First-principles data

PBE gives the (11-20) surface of TiNiSi4 (space group R-3m) (7.3 Å film) (remark: doubtful: it includes the strain energy of another functional's geometry) a surface energy of 1.41 J/m2.

PET-OMAD-S (machine-learned potential) gives auricupride (AuCu<sub>3</sub>) a volume of 12.8 Å³/atom. In the lab, it shows a volume of 13.08 Å³/atom (diffraction).